Computed values

In the lab, CaMgSi2O6 (C2/c) shows a volume of 10.98 Å³/atom (diffraction). vdW-DF-cx predicts that diopside (CaMgSi<sub>2</sub>O<sub>6</sub>) has a volume of 11.0 Å3/atom.

r2SCANh gives Pb<sub>4</sub>FeSb<sub>6</sub>S<sub>14</sub> (P2<sub>1</sub>/c, #14) a single-crystal elastic constant C33 of 47.5 GPa, a single-crystal elastic constant C44 of 19.7 GPa and a single-crystal elastic constant C66 of 10.5 GPa.

As measured, InF3 (R-3c) has a band gap of 8.2 eV. TASK gives InF<sub>3</sub> (R-3c, #167) (with r2SCAN cell and atomic positions) a calculated bandgap of 6.82 eV.

r2SCAN0 gives magnetoplumbite-type SrFe<sub>12</sub>O<sub>19</sub> a μ<sub>spin</sub>(Fe) of 4.08 μ_B and a μ<sub>spin</sub>(O) of 0.38 μ_B.